| formula | space group | case | method | average volume per atom [Å^3/atom] | expt. |
|---|---|---|---|---|---|
| HfZr2Zn3 | P4/mmm | - | PBEsol | 18 | - |
| Na5CuO2Te | P4/mmm | - | MACE-MPA-0 (machine-learned potential) | 21 | - |
| Sn2HfGeO8 | Cmmm | - | MS1 | 12 | - |
| Au5AgCo | R3m | - | SevenNet-0 (machine-learned potential) | 17 | - |
| CaBa2SeO6 | Fm-3m | - | HSE06 | 14 | - |
| OsO2F4 | P6_1 | +1% biaxial strain parallel to (0001) | r2SCAN+D3(BJ) | 14 | - |
| Sc4SbS3 | I4/mmm | - | r2SCAN | 20 | - |
| V2WMn2 | R-3m | - | MACE-MPA-0 (machine-learned potential) | 13 | - |
| Hf3ZrBi2As2 | P3m1 | - | PET-OMAD-S (machine-learned potential) | 22 | - |
| ordered NiS0.5Se0.5 | Cmmm | - | WC | 17 | - |
| cubic ScB12 | - | - | PBEsol | 8 | volume = 7.80 Å³/atom (diffraction) |
| Ni2CoMnB4 | Pm | - | PBEsol | 8 | - |
| PdCuAuIn | Pmmm | at 4.5 GPa | PBEsol | 15 | - |
| C6H3F5O3Se | P-1 | pressure: 0.5 GPa | optPBE-vdW | 11 | - |
| ordered Mg0.2Hg0.4Zn0.4Se | C222_1 | - | PBEsol | 26 | - |
| BiO2 | C2/c | - | PET-MAD-S 1.6 (machine-learned potential) | 14 | volume = 13.98 Å³/atom (diffraction) |
| RaIrPtO6 | P-31m | - | PBEsol | 16 | - |
| PdRhAs | P-62m | uniaxial [0001] strain of -2% | PBEsol | 14 | - |
| As2S3 | P-1 | - | r2SCAN+D3(BJ) | 25 | volume = 24.42 Å³/atom (diffraction) |
| Sn4Pt | P3_121 | - | PBEsol | 24 | Sn4Pt (Ccce): volume = 23.39 Å³/atom (diffraction) |
| SnNaPO5 | C2/c | - | PBEsol | 12 | - |
| SrLaAgSe3 | C2/m | -1.5% biaxial strain in the (010) plane | HSE06 | 28 | - |
| HgN4H8Cl2 | C2/m | - | PET-OMat-S+D3(BJ) (machine-learned potential) | 10 | - |
| C4H6O | C2/c | - | SCAN+rVV10 | 8 | volume = 9.19 Å³/atom (200 K, diffraction) |